Computed values

Mn$_3$Ni$_2$ intermetallic (No. 123)
functional: r2SCAN
remark: doubtful
min. optical phonon freq. at Γ (imag. as negative): 86.25 cm⁻¹

sodium manganese tin sulfide (Na$_2$MnSnS$_4$) (No. 82)
functional: r2SCAN+rVV10
remark: doubtful: it relaxed to a cell whose proportions differ from the given one's by over 8%
maximum local spin moment: 4.313 μB

W$_3$Mo$_2$Ru intermetallic (No. 123)
functional: PBEsol
remark: without LO-TO splitting
top zone-centre optical mode: 251 cm⁻¹

magnesium zinc oxide (Mg$_3$Zn$_2$O$_5$) (No. 12)
functional: PBEsol
volume: 9 Å^3/atom

AlTlPAs (No. 160)
functional: LDA
incompressibility: 68 GPa

vanadium zinc selenide (VZnSe$_2$) (No. 115)
functional: HSE06+D3(BJ)
maximum local spin moment: 2.607 μB

chalcopyrite copper indium sulfide
functional: HSE06
volume: 22 Å^3/atom
experimental value: volume 21.20 Å³/atom (diffraction)

Pb5S4Se (R3m)
functional: optB88-vdW
remark: doubtful: it includes the strain energy of another functional's geometry
E$_{form}$: -0.5 eV per atom

wurtzite AlAs (P63mc), at 3 GPa
functional: GFN1-xTB (tight binding)
volume: 21 Å^3/atom
experimental value: AlAs (F-43m) at ambient pressure: volume 22.67 Å³/atom (diffraction)

NbAs$_2$ (niobium diarsenide) (No. 12), -3% (100) biaxial strain
functional: r2SCAN
maximum distance from As to its first-shell neighbors: 3.101 Å
out-of-plane strain normal to (100): 1.736 %

Pt$_2$NiGa intermetallic (No. 123), sheared by +4.5% between the [001] and [100] axes
functional: PBEsol
density of states within about 0.2 eV of the Fermi energy: 0.849 states/eV per atom
mean magnitude of the group velocity on the Fermi surface: 2.846 10⁵ m/s
DOS spin polarization near E$_F$: -7.96 %
maximum local spin moment: 0.272 μB
strain energy per atom: 9.024 meV atom⁻¹
τ: 4.586 GPa

InSbS$_3$ (No. 12)
functional: optB88-vdW
remark: doubtful: it includes the strain energy of another functional's geometry
E$_{form}$: -0.5 eV per atom

CaSrSi (F-43m)
functional: HSE12s
remark: without LO-TO splitting
top zone-centre optical mode: 207 cm⁻¹

PtCu$_2$Al intermetallic (No. 10)
functional: PBEsol
computed VBM–CBM gap: 0.0 eV

Ni$_2$AgZn intermetallic (No. 123), P = 6 GPa
functional: PBEsol
density of states within about 0.2 eV of the Fermi energy: 0.433 states/eV per atom
mean magnitude of the group velocity on the Fermi surface: 4.890 10⁵ m/s

V$_2$MoCo$_9$ intermetallic (No. 164)
functional: SevenNet-l3i5 (machine-learned potential)
volume: 11 Å^3/atom